Simulation summary

Pd$_{4}$S (P-42$_{1}$c), (100) slab, film thickness 5.1 Å; DFT (PBEsol); work function Φ: 5.14 eV
TaAs (I4$_{1}$md), (110) slab, film thickness 3.6 Å; DFT (PBEsol); work function Φ: 4.36 eV
WO3 (P4/nmm); DFT (PBEsol); computed band gap E$_{g}$: 0.41 eV [experiment: WO3 (P21/c): band gap 2.6 eV (bulk)]
BiSbSeTe$_{2}$ (R3m), 2D slab, 1L; HSE06 hybrid DFT (remark: doubtful); conduction band minimum below the vacuum level: 4.34 eV
ordered Ba$_{1.5}$Sr$_{0.5}$S$_{3}$ (Imm2); r2SCAN meta-GGA (remark: doubtful: the cell and its end members may not have kept one structure); E$_{mix}$ (ref. Ba$_{2}$S$_{3}$ and Sr$_{2}$S$_{3}$, both I41md): 4.276 meV per atom
Lu (P6$_{3}$/mmc), (0001) slab, film thickness 16.4 Å; WC; N(E) within ~0.2 eV of E$_{F}$: 2.150 states/eV per atom
Fe2TiO5 (Cmcm), (001) surface, 5.1 Å film; DFT (PBE) (remark: not the ground state); avg. NN distance r$_{NN}$: 1.838 Å; film thickness measured between the outermost atomic centers: 2.890 Å; minimum nearest-neighbour distance: 1.782 Å
W2MoS5Se, Bi substituting for S (site 4 of 5) in a sheet, 1 in 15; DFT (PBE); unit-cell parameter a: 3.223 Å; lattice constant b: 16.65 Å; thickness between the outermost atoms: 3.807 Å; mean dopant-site bond length (CN = 3): 2.897 Å; per-atom area change ΔA/A$_{0}$: 0.448 %
AlTaO4 (C2/m), (100) surface, 5.8 Å film; HSE06@PBE; computed band gap E$_{g}$: 6.32 eV
B2 AlRh (Pm-3m), Mo substituting for Al, 25% Mo; WC; N(E) within ~0.4 eV of E$_{F}$: 0.872 states/eV per atom; spin polarization P close to the Fermi level: 29.22 %; total spin moment m$_{s}$ of the cell: 1.734 Bohr magnetons; highest spin moment of any atom: 1.185 Bohr magnetons
Sr$_{2}$CuO$_{4}$ (I4/mmm); DFT (PBE); E$_{form}$: -1.80 eV/atom
NaInS$_{2}$ (R-3m); DFT (PBEsol); unit-cell parameter a: 3.800 Å; c lattice constant: 19.89 Å; density: 4.044 g/cm3; avg. NN distance r$_{NN}$: 2.694 Å; average nearest-neighbor distance around Na (CN = 6): 2.875 Å [experiment: a = 3.803, c = 19.89 Å (powder, X-ray diffraction)]